Within DFT (PBEsol), cubic Cu₃AsS₄ in P4̄3m is found to have a V/N of 17.9 A^3/atom. When Cu3AsS4 (Pmn21) is measured, the volume is 18.46 Å³/atom (diffraction).

Within DFT (PBEsol), Al6C3N2 in R-3m (+0.5% uniaxial strain along [1-100]) is found to have a V/N of 11.2 A^3/atom. When unstrained Al6C3N2 (R-3m) is measured, the volume is 11.08 Å³/atom (diffraction).

trigonal ScAgP₂Se₆ in P3̄1c was studied in r2SCAN+D3(BJ), where its V/N equals 24.2 A^3/atom.

tetragonal BaCu₂O₂ in I4₁/amd was studied in hybrid DFT (HSE06), where its computed band-gap energy equals 2.68 eV.

Within MACE-MPA-0 (machine-learned potential), Mn6ZnGeN2 in P4/mmm is found to have a lowest ω_opt(Γ) (< 0 if imaginary) of 99.30 1/cm.

PbZnS2 in I-42d was studied in optPBE-vdW, where its formation energy per atom equals -0.67 eV per atom.

Within hybrid DFT (HSE06), orthorhombic CoNiAgCu in Pmm2 (uniaxial ε_[001] = +1%, ε⊥ = 0) is found to have an electronic DOS in a window of about ±0.2 eV centered on the Fermi energy of 0.311 states/eV per atom, a spin polarization ratio near the Fermi energy of -34.02 % and a maximum local spin moment of 2.192 Bohr magnetons.

Within DFT (r2SCAN), triclinic Cu₄ZnSn in P1̄ is found to have a formation energy per atom of 0.03 eV per atom.

orthorhombic Li₂Ge₄O₉ in Pca2₁ was studied in SevenNet-0 (machine-learned potential), where its formation energy per atom equals -1.81 eV per atom.

Within HSE06+D3(BJ), monoclinic C₁₆H₈F₂N₂O₂ in P2₁/c is found to have a computed minimum vertical band gap of 1.693 eV. Measurements on C16H8F2N2O2 (P21/c) find an optical gap of 1.66 eV (film, 20 nm, UV-vis absorption).

Within DFT (PBEsol), Ni3CuInBi in P-6m2 is found to have a formation energy per atom of 0.14 eV per atom.

Within rVV10, monoclinic C₇H₈Se in P2₁ (at 2 gigapascals) (remark: without LO-TO splitting) is found to have a maximum zone-center phonon frequency (no LO-TO splitting) of 3152 1/cm.